First-principles data

compound	symmetry	system	functional	remark	result	measured
CrSCl	Pmmn	+1% biaxial strain in the (001) plane	HSEsol	-	highest spin magnetic moment among all atomic sites 3.031 Bohr magnetons	-
Cr₂Al	No. 164	parallel spin alignment	WC	-	highest spin magnetic moment among all atomic sites 0.000 Bohr magnetons	Cr2Al (I4/mmm): ordered moment 0.95 μB (for Cr)
Ag₂CrS₂F	No. 164	parallel spin alignment	HSE	-	highest spin magnetic moment among all atomic sites 3.044 Bohr magnetons	-
CsMnBr₃	No. 194	-2% biaxial strain parallel to (0001)	HISS	not the ground state	highest spin magnetic moment among all atomic sites 4.652 Bohr magnetons	unstrained CsMnBr3 (P63/mmc): ordered moment 3.3 μB (for Mn, neutron diffraction)
CrPt₂In	No. 123	+2.4% biaxial strain in (001), no Poisson relaxation	SCAN	-	highest spin magnetic moment among all atomic sites 3.766 Bohr magnetons	-
Fe₂P₂O₇	No. 12	-	TASK	-	highest spin magnetic moment among all atomic sites 3.760 Bohr magnetons	-
CaCoF6	R-3m	on the lattice of BaCoF6	r²SCAN	-	highest spin magnetic moment among all atomic sites 3.472 Bohr magnetons	-
TaCr₂MnO₈	No. 8	-	HSE	-	highest spin magnetic moment among all atomic sites 2.735 Bohr magnetons	-
AmOBr	-	two-dimensional crystal, isotropic in-plane strain of +2.25%	r²SCAN	-	highest spin magnetic moment among all atomic sites 5.447 Bohr magnetons; E(ε) − E(0) 9.540 meV atom⁻¹; mean normal membrane stress (tension positive) 2.550 N/m	-
Ba₃CoV₂O₉	No. 164	with the lattice vectors of Ba₃CoNb₂O₉	HSE	-	highest spin magnetic moment among all atomic sites 2.742 Bohr magnetons	-
LiMgFeO3	Imm2	+1.5% uniaxial strain along [001]	HSE	-	highest spin magnetic moment among all atomic sites 4.165 Bohr magnetons	-
CdMoF₆	No. 148	-	HSE	-	highest spin magnetic moment among all atomic sites 1.291 Bohr magnetons	-
Mg₇NiO₈	No. 123	-	r²SCAN	-	highest spin magnetic moment among all atomic sites 1.682 Bohr magnetons	-
beta-oxygen (O)	-	under 0.5 GPa	rev-vdW-DF2	-	highest spin magnetic moment among all atomic sites 0.813 Bohr magnetons	-
NiCN2	Cmcm	-	HSE	-	highest spin magnetic moment among all atomic sites 1.563 Bohr magnetons	-
Ce₂Li₂O₂TeS	No. 74	-	SOGGA	-	highest spin magnetic moment among all atomic sites 0.904 Bohr magnetons	-